Cu2Ge (space group Fm-3m) | rSCAN | density of states within about 0.2 eV of the Fermi energy: 0.366 states/eV per atom | average Fermi velocity: 10.81 10⁵ m/s
KCu3S2 (space group R-3m) | r2SCAN | average volume per atom: 18.1 Å^3/atom [experimental value: KCu3S2 (C2/m): volume = 18.23 Å³/atom (diffraction)]
C2CoSc (space group Amm2) | MACE-MPA-0 (machine-learned potential) | average volume per atom: 10.5 Å^3/atom
W2V2Se3Te5 (space group P3m1) | rev-vdW-DF2 | magnetic moment per atom: 0.14 μB per atom
As2Ga3N (space group I-4m2), (001) in-plane biaxial strain of +1.6% | HSE06 | calculated Eg: 0.38 eV
CS2 (space group Pa-3) | r2SCAN+rVV10 | average electron effective mass: 2.04 m_0
AgCu8 (space group R-3) | EAM (force field) (remark: without LO-TO splitting) | ω_max(Γ): 233 1/cm
GePdTi (space group F-43m) | SCAN (remark: doubtful: it includes the strain energy of another functional's geometry) | relative energy E_rel (reference: Pnma structure): 27.23 meV/atom
GeS3 (space group P21/m) | rev-vdW-DF2 (remark: doubtful) | calculated minimum direct band gap: 0.296 eV
CF5NS2 (space group P-1) | rev-vdW-DF2 | average volume per atom: 15.2 Å^3/atom [experimental value: volume = 15.72 Å³/atom (diffraction)]
AlB3N3P (space group P-6m2) | SCAN | calculated Eg: 0.52 eV
C4GeSi4Sn (space group Cm), at 6 GPa | PBEsol | density of states within about 0.2 eV of the Fermi energy: 0.089 states/eV per atom